Simulation summary

When WMoSiN (Pmm2) is calculated with DFT (PBE) (remark: without LO-TO splitting), the highest optical phonon frequency at Γ is 508 cm⁻¹. When delafossite copper indium oxide (R3̄m, No. 166) (-1.6% isotropic strain within the (112̄0) plane) is calculated with PBEsol+D3 (remark: without LO-TO splitting), the highest optical phonon frequency at Γ is 692 cm⁻¹. Experiment gives unstrained CuInO2 (3-layer polytype, R-3m) a highest zone-centre phonon of 678 cm⁻¹ (powder, Raman). We ran DFT (PBEsol) on cubic STO (Pm3̄m, No. 221) (+2.4% uniaxial deformation along [110], cell otherwise fixed) (remark: without LO-TO splitting) and found that its highest optical phonon frequency at Γ is 519 cm⁻¹. In experiments on unstrained SrTiO3 (cubic perovskite, Pm-3m), the highest zone-centre phonon is 546 cm⁻¹ (earlier experimental reports). When orthorhombic Ca₂ZrSnO₆ (Pmm2, No. 25) is calculated with rigid-ion Morse (force field) (remark: without LO-TO splitting), the highest optical phonon frequency at Γ is 968 cm⁻¹.